Q: What does DFT (PBEsol) give for SrCaFeN2 [C2/m] (-0.75% uniaxial strain along [100])?
A: The cell volume per atom is 16.9 Å³ per atom.

Task: estimate the DFT-LDA result for CZTS (Cu2ZnSnS4) [Aem2].
Answer: formation energy per atom -0.47 eV per atom
In experiments on Cu2ZnSnS4 (I-4), the formation enthalpy is -467.6 kJ/mol.

Task: estimate the r2SCAN meta-GGA result for CsTcF6 [R-3m] (+1.5% biaxial strain in the (0001) plane).
Answer: energy relative to the unstrained structure 0.254 meV per atom and average in-plane stress (tensile positive) 0.360 GPa

Q: What does BLYP+U give for MnAl2TiO6 [R3] (biaxially strained by +1% in the (0001) plane) (remark: not the ground state)?
A: The magnetic moment is 0.50 Bohr magnetons per atom.